First-principles data

* BaSi7P10 [P1], Ge_P center (site 3 of 10), 1 out of 20: HSE06 calculated widest gap near the Fermi level 0.773 eV, calculated gap between filled and empty levels 0.773 eV, net spin moment of the cell 1 μB, largest spin moment on one atom 0.292 μB
* CdAs2 [I4122], Sc substituting for Cd, 1 in 8: HSE06 calculated widest gap near the Fermi level 0.833 eV, calculated gap between filled and empty levels 0.000 eV [measured: undoped CdAs2 (tetragonal, I4122): band gap = 1.0 eV]
* tetradymite-type Sb₂SeTe₂ [R-3m, rhombohedral], Lu at the Sb position, 1 in 14: r²SCAN+D3(BJ) (remark: doubtful) calculated widest gap near the Fermi level 0.533 eV, calculated gap between filled and empty levels 0.533 eV [measured: undoped Sb2SeTe2 (R-3m): band gap = 0.34 eV (296 K, optical transmission)]
* InGa5S6 [P3m1]: DD-RSH-CAM calculated widest gap near the Fermi level 2.487 eV, calculated gap between filled and empty levels 2.487 eV
* CsRb3Cu2As2 [Pm]: r2SCAN calculated widest gap near the Fermi level 1.165 eV, calculated gap between filled and empty levels 1.165 eV
* YSI, Br_S center in a sheet, 1 out of 12: SCAN+rVV10 calculated widest gap near the Fermi level 2.962 eV, calculated gap between filled and empty levels 0.000 eV
* Ga7AlP4As4 [P3m1], Ge substituting for As (site 4 of 4), 6.25% Ge: r²SCAN+rVV10 calculated widest gap near the Fermi level 0.910 eV, calculated gap between filled and empty levels 0.000 eV
* Ge6S3SeTe2 [Pm], neutral V_Se center, periodic cell with 48 atoms: HSE06 calculated widest gap near the Fermi level 0.327 eV, calculated gap between filled and empty levels 0.327 eV